First-principles data

C6H6N4O2 (P-1), biaxial ε∥ = -1.5%, (001) plane by r2SCAN+D3(BJ) -> computed Eg^dir 2.762 eV
Ca2ZnNSb (P21/m), on the lattice of Sr2ZnNSb by HSE06 -> computed Eg^dir 1.183 eV
Rb2MgBr2Cl2 (I4/mmm) by HSE06 -> computed Eg^dir 5.620 eV, mh* (harmonic average over directions) 1.953 m0
ordered GaP0.875Sb0.125 (I-42m), biaxial ε∥ = -0.8%, (001) plane by PBEsol -> computed Eg^dir 1.126 eV
C10H10F6ClN2P (C2/m) by r2SCAN+rVV10 (remark: doubtful: the cell may not be fully relaxed) -> computed Eg^dir 4.554 eV
Na2ZnSiTe4 (I-4) by r2SCAN -> computed Eg^dir 2.261 eV
ordered RbMg0.5Zn0.5F3 (Fm-3m) by PBEsol -> computed Eg^dir 5.595 eV
Sr2TiO3F2 (P4/nmm) by PBEsol -> computed Eg^dir 3.000 eV
Sc6WO12 (scandium tungsten oxide) (R-3) by r2SCAN+rVV10 -> computed Eg^dir 3.813 eV
C16H4Cl4N4 (P-1), at 1.5 GPa by HSE06+D3(BJ) -> computed Eg^dir 2.296 eV
NaCd2InS4 (sodium cadmium indium sulfide) (I-42m) by LMBJ -> computed Eg^dir 3.121 eV
C6H5NO2 (P-1), at 1 GPa by HSE06+D3 (remark: doubtful: two programs disagree under rVV10) -> computed Eg^dir 4.396 eV
C6H2B2Br2Se4 (P-1), constrained to the C6H2B2Cl2Se4 lattice by SCAN0 -> computed Eg^dir 4.809 eV
In6AsP5 (P31m), +1.5% shear strain between [11-20] and [1-100] by PBEsol -> computed Eg^dir 0.419 eV
KAuS2O8 (P-1) by AK13 -> computed Eg^dir 2.452 eV
Al3As2Sb (P31m) by HSE06 -> computed Eg^dir 1.546 eV
C4Cl3CoO4Si (R3), +1.5% uniaxial deformation along [11-20] by HSE06+D3 -> computed Eg^dir 5.431 eV, strain energy Es -0.003 meV/atom, σ (uniaxial, tension positive) 0.072 GPa
hexagonal gallium telluride (P63/mmc), at 6 GPa by HSE06+D3(BJ) (remark: doubtful) -> computed Eg^dir 1.817 eV; vs lab value: GaTe (P63/mmc): smallest direct gap = 1.45 eV (film, optical transmission)
Ti2HfS4Se2 (Cm) by HSE06+D3(BJ) -> computed Eg^dir 0.918 eV
SrMg2Sb2O8 (R-3) by HSE06 -> computed Eg^dir 3.897 eV
AgAlS2 (P3m1) by OFR2 -> computed Eg^dir 2.066 eV; vs lab value: AgAlS2 (chalcopyrite, I-42d): band gap = 3.13 eV
Zr2HfS2Se4 (P3m1), on the lattice of Zr2TiS2Se4 by HSE06 -> computed Eg^dir 1.661 eV
C10H24P2O4 (C2/m), uniaxially strained by +2% along [001], zero transverse strain by HSE06+D3(BJ) -> computed Eg^dir 5.080 eV
Pb2BiNbO6 (lead bismuth niobium oxide) (P-1), constrained to the Ba2BiNbO6 lattice by HSE06 -> computed Eg^dir 2.883 eV